DFT results

SrZr2N3(10-10) surface in P6_3mc, No. 186 / r²SCAN / surface energy per unit area 1.4 J/m²
SnNbS2(0001) surface in P6_3/mmc, No. 194 / r²SCAN+rVV10 / surface energy per unit area 0.6 J/m²
K3LuF6 in Ia-3, No. 206 / HSE06 / computed min. direct gap 7.96 eV
Sn7O8 in P2_1/c, No. 14 / r²SCAN / magnetization M 0.0 μB/atom
Ti2Hg2O in P-3m1, No. 164 / r²SCAN / modulus of elasticity in shear 49 GPa / Young's modulus of elasticity 128 GPa
Ru2Ir3ZnAlSi3 in C2/m, No. 12 / r²SCAN / formation energy per atom -0.6 eV per atom
TcGe in P213, (100) surface / r²SCAN / surface energy per unit area 1.9 J/m²
K7Sc2In7O16 in R3m, No. 160, neutral indium vacancy, indium-rich environment / r²SCAN / E_f -0.2 eV
NaMo2(PO4)3 in C2, No. 5, element: O / r²SCAN+U / energy to create one oxygen vacancy on a crystal facet 3.49 eV
Ca2Hf2Al6C7 in P-3m1, No. 164 / r²SCAN / volume per atom 13 Å3/atom
boron nitride in F-43m, No. 216 / r²SCANh / formation energy per atom -1.3 eV per atom [experiment: formation enthalpy = -266.9 kJ/mol (powder, 298.15 K, fluorine bomb calorimetry)]
Li9Mo13O24 in C2/m, No. 12 / r²SCAN+U / density ρ 5.64 g/cm³ / energy above the convex hull of competing phases 42 meV per atom
BaSc3Bi in I4/mmm, No. 139 / r²SCAN+rVV10 / formation energy per atom -0.5 eV per atom
In7As5Te3 in Cc, No. 9 / r²SCAN+rVV10 / magnetization M 0.0 μB/atom
Ni8Cr2O11 in P-1 / r²SCAN+U / bulk modulus 196 GPa
MgTiTeO6 in P312 / HSE06 / computed band-gap energy 4.1 eV